| Formula | Space group | System | Method | Result | experiment |
|---|---|---|---|---|---|
| radium nickel iridium oxide (Ra2NiIrO6) | Fm-3m | - | DFT-r2SCAN | net moment 0.00 μB per atom | - |
| InGeTe2 | R-3m | - | r2SCAN+rVV10 | density 6.60 g/cm³; energy above competing phases 90 meV/atom; cohesive energy 3.12 eV/atom; states at Fermi level 0.38 per eV per atom | - |
| PbTh2O4F2 | P-3m1 | - | DFT-r2SCAN | volume 15.4 Å³ per atom | - |
| lanthanum chloromolybdate (LaMoO4Cl) | Pc | start: HSE06 | GW (G0W0 from HSE06) | computed band gap 5.67 eV | - |
| lanthanum actinium chloride (LaAcCl6) | P-6 | - | r2SCAN+rVV10 | volume 27.5 Å³ per atom | - |
| lithium chromium fluoride (LiCrF4) | Cmmm | - | DFT-r2SCAN | volume 10.6 Å³ per atom | - |
| intermetallic Zr5GaSn3 | P63/mcm | - | DFT-r2SCAN | volume 21.4 Å³ per atom | volume 21.21 Å³/atom (diffraction) |
| LiGaH4 | Cmcm | - | DFT-r2SCAN | net moment 0.00 μB per atom | - |
| KCoAu3(CN)6 | C2 | - | DFT-r2SCAN | energy of formation 0.15 eV per atom | - |
| nickel oxide (Ni3O4) | Fd-3m | - | PET-OMat, harmonic (on a structure that the potential relaxed and DFT didn't) | lowest optical phonon at Γ (negative if imaginary) by a learned potential 99 cm⁻¹; highest phonon at Γ without the LO shift by a learned potential 556 cm⁻¹; lowest phonon among the waves that double the cell (negative if imaginary) by a learned potential 61 cm⁻¹; most imaginary phonon (negative, or 0 if there is none) by a learned potential 0 cm⁻¹; top of the phonon spectrum by a learned potential 566 cm⁻¹; mean phonon frequency by a learned potential 306 cm⁻¹ | - |
| Eu2AlSiO6 | I4/mmm | - | DFT-r2SCAN | density 7.47 g/cm³; energy above competing phases 25 meV/atom; cohesive energy 6.24 eV/atom; states at Fermi level 0.87 per eV per atom | - |
| strontium lanthanum nitride (Sr3LaN6) | R3c | - | DFT-r2SCAN | density 5.20 g/cm³; energy above competing phases 144 meV/atom; cohesive energy 4.49 eV/atom; states at Fermi level 0.23 per eV per atom | - |
| sodium beryllium phosphide (NaBeP) | Pnma | - | LAK | net moment 0.00 μB per atom | - |
| calcium yttrium gold silicide (CaYAu2Si2) | P-6m2 | - | DFT-r2SCAN | net moment 0.00 μB per atom | - |
| Li6SiS4I2 | P21 | - | DFT-r2SCAN | density 2.65 g/cm³; energy above competing phases 48 meV/atom; cohesive energy 3.50 eV/atom | - |
| ZnBe2N2 | P-4m2 | - | DFT-r2SCAN | density 4.41 g/cm³; cohesive energy 4.52 eV/atom | - |